First-principles data

Crystal & Space group & System & Theory & Result & lab value \\
\hline
CoFe & P-6m2 & -1.5% biaxial strain in the (0001) plane & PBE & cell volume per atom 11.1 A^3/atom & unstrained CoFe (Pm-3m): volume 11.66 Å³/atom (diffraction) \\
Ta3NbC2N2 & P3m1 & +2% uniaxial strain along [0001], other dimensions held & LDA & electronic DOS in a window of about ±0.2 eV centered on the Fermi energy 0.606 states/eV per atom & - \\
monoclinic ordered Sn$_{0.3}$Ge$_{0.4}$Si$_{0.3}$ & No. 8 & - & GFN1-xTB (tight binding) & cell volume per atom 25.4 A^3/atom & - \\
monoclinic YInSi$_2$O$_7$ & No. 5 & - & PBEsol & hole effective mass (harmonic mean over directions) 2.494 mₑ & - \\